Computed values

[GGA-PBEsol] V3Fe4 (I4/mmm, #139) (remark: doubtful): volume = 11.6 Å³ per atom
[r²SCAN] InGaSe3 (P63/mmc, #194), using the InGaS3 cell parameters: mean distance to the nearest neighbour = 2.451 Å, mean distance from the Se site to its first shell of neighbours = 2.538 Å
[PET-OMat-S (machine-learned potential)] La3Fe2Ge2 (Immm, #71): volume = 23.7 Å³ per atom
[PBEsol+DMFT] Cd4Cu2S5O (C2/m): largest lasting moment of a d shell in the paramagnet = 0.023 μB, largest instantaneous moment of a d shell = 0.548 μB, mass enhancement of the quasiparticles = 1.034
[HSE06] FeCo3Au3 (Cm, #8) (remark: doubtful: it includes the strain energy of another functional's geometry): energy of formation = -0.01 eV per atom
[GGA-PBEsol] nickel monoxide (Fm-3m, #225), (001) in-plane biaxial strain of +1.6% (remark: not the ground state): density of states within about 0.2 eV of the Fermi level = 0.872 states/eV per atom, mean Fermi velocity = 3.531 10⁵ m/s, spin polarisation near the Fermi level = -19.77 %, largest spin moment on one atom = 0.998 μB [lab value: unstrained NiO (Fm-3m): ordered moment 2 μB (for Ni, bulk)]
[rMS-RPBEl] tungsten(IV) oxide (I41/amd, #141): volume = 10.9 Å³ per atom [lab value: WO2 (P21/c): volume 11.09 Å³/atom (diffraction)]
[PET-OMat-S (machine-learned potential)] B2 CoFe, (110) in-plane biaxial strain of +1.5%: volume = 11.7 Å³ per atom [lab value: unstrained CoFe (Pm-3m): volume 11.66 Å³/atom (diffraction)]
[LAK] C10H8N6 (P21), at 0.5 GPa (remark: doubtful): mean electron mass = 3.72 electron masses
[SevenNet-l3i5 (machine-learned potential)] Zr3P4 (I-43d, #220): shear modulus (Hill average) = 43.08 GPa, Young's modulus (Hill average) = 117.9 GPa, elastic constant C11 = 203.4 GPa, elastic constant C12 = 123.3 GPa, elastic constant C44 = 45.22 GPa, Poisson's ratio (Hill average) = 0.369
[LDA (VWN)] PbHfS3 (R3m, #160) (remark: doubtful: it includes the strain energy of another functional's geometry): energy relative to the Pm-3m structure = -109.4 meV/atom
[SCAN] Y3CuAg2Sn3 (P-62m, #189): density of states within about 0.2 eV of the Fermi level = 0.557 states/eV per atom
[r2SCAN+rVV10] C10H14O4Pt (P-1, #2), +1% biaxial (001) strain at constant perpendicular cell length: mean distance to the nearest neighbour = 1.173 Å, shortest distance from Pt to its first shell of neighbours = 1.986 Å, longest distance from Pt to its first shell of neighbours = 1.987 Å
[PET-MAD-S 1.6 (machine-learned potential)] Nb4CdGaC2 (P-6m2, #187) (remark: without LO-TO splitting): top optical phonon = 607 cm⁻¹
[r2SCAN+D3(BJ)] C14H24Si2 (C2/m, #12): volume = 9.5 Å³ per atom [lab value: volume 10.27 Å³/atom (173 K, diffraction)]
[HSE06] VRh (P4/mmm), +2.25% shear strain between [110] and [001]: computed band gap = 0.00 eV
[LDA] ZrHfSnSe6 (P3m1), on the lattice of ZrTiSnSe6: computed band gap = 0.00 eV
[GGA-PBEsol] Pb5HgS4Se2 (P-6m2, #187): volume = 31.5 Å³ per atom
[LDA] Ba2Cu2Cd2Te5 (P1, #1), P1-type order, 59% pairs of dissimilar atoms (remark: doubtful: it includes the strain energy of another functional's geometry): energy relative to the C2/m order = 25.62 meV/atom
[r2SCAN+D3(BJ)] MgSnS3 (R-3): hole mass (harmonic mean over directions) = 0.811 m_e
[PET-OMat-S (machine-learned potential)] Co2Ga2Ge (P-3m1, #164), (0001) in-plane biaxial strain of +1%: energy relative to the unstrained cell = 2.545 meV/atom, mean in-plane stress, positive in tension = 2.829 GPa
[LDA] Pb3ZrTi2O9 (Pm, #6): computed smallest direct gap = 2.152 eV
[rev-vdW-DF2] Ga2Al2Se3S (P3m1, #156), under 2 GPa pressure: volume = 22.9 Å³ per atom
[rSCAN] RuSn2 (Fm-3m, #225): volume = 21.3 Å³ per atom [lab value: RuSn2 (I4/mcm): volume 19.37 Å³/atom (diffraction)]
[r²SCAN] KCaHgSb (P-43m, #215), using the KBaHgSb cell parameters: bulk modulus = 13 GPa
[MACE-MPA-0 (machine-learned potential)] ScNbMnFe (P42/mmc, #131): energy relative to the F-43m order = 35.26 meV/atom
[SevenNet-l3i5 (machine-learned potential)] Ti3Ag3Pd2 (R-3m): energy of formation = -0.10 eV per atom
[PET-OMat-S (machine-learned potential)] Y3CoO (P4/mbm, #127): bulk modulus = 73 GPa
[HSE06] Mn4AgC2As (P-6m2, #187) (remark: doubtful): lowest optical phonon at the zone centre (negative if imaginary) = 51.84 cm⁻¹
[HSE06] Rb2K2AuBr2Cl (P2/m, #10), (001) in-plane biaxial strain of +2.4%: volume = 40.2 Å³ per atom
[SevenNet-l3i5 (machine-learned potential)] Mn5Co6Al (Cmmm, #65) (remark: without LO-TO splitting): top optical phonon = 328 cm⁻¹
[GGA-PBEsol] CoFe8Pt3 (P2/m, #10): net moment = 1.93 μB per atom